## α-BaAlF5
r²SCAN+U ΔSCF, scaled to measurement results
predicted lowest Ce³⁺ 4f → 5d excitation energy: 4.87 eV

## Ga3Mo(NO2)4(NO3)16 (011) [P1, No. 1]
r²SCAN+rVV10 results
γ_surf: 0.2 J/m2

## Au7CdAl2 [P21], (10-1) surface
r2SCAN results
remark: perhaps lowered by a distortion
γ_surf: 0.8 J/m2

## BaRu2Ge2 [I4/mmm, No. 139]
r2SCAN results
magnetic moment per atom: 0.0 Bohr magnetons per atom

## CuAu3 [I4/mmm]
r2SCAN results
cell volume per atom: 16 Å3/atom
experiment: CuAu3 (Pm-3m): volume 15.58 Å³/atom (diffraction)

## Ni3RuGe2 [Pmc21], (010) surface, no spin
r2SCAN results
γ_surf: 1.8 J/m2

## Ca2MnTaO6 [P-1]
r2SCAN results
G-modulus: 87 GPa
elastic modulus: 222 GPa

## Tc2Co3Ga [Cmmm, No. 65]
r2SCAN results
cell volume per atom: 13 Å3/atom